With hybrid DFT (HSE06), we obtain for PbAgF6 [P-1] (constrained to the AgSnF6 lattice) a theoretical Eg of 0.0 eV. With QSGW, we obtain for Ga2AlAg3O6 [C2/m] a theoretical Eg of 3.1 eV. With HSEsol, we obtain for MgCdZnS3 [Cm] a theoretical Eg of 3.0 eV. Calculations on TiTeSe2S2 [P-1] ((100) biaxial strain, ε = +3.6%) with HSE06+D3(BJ) yield a theoretical Eg of 0.6 eV. With hybrid DFT (HSE06), we obtain for InTlThF6 [P-6] a theoretical Eg of 3.4 eV. With hybrid DFT (HSE06), we obtain for NaLaHf2O6 [R3] a theoretical Eg of 5.8 eV. With WC, we obtain for super-Cmcm indium antimonide a theoretical Eg of 0.0 eV. Measurements on InSb (F-43m) find a band gap of 0.16 eV. With hybrid DFT (HSE06), we obtain for KRbS5 [Cm] (at 4.5 GPa) a theoretical Eg of 2.3 eV.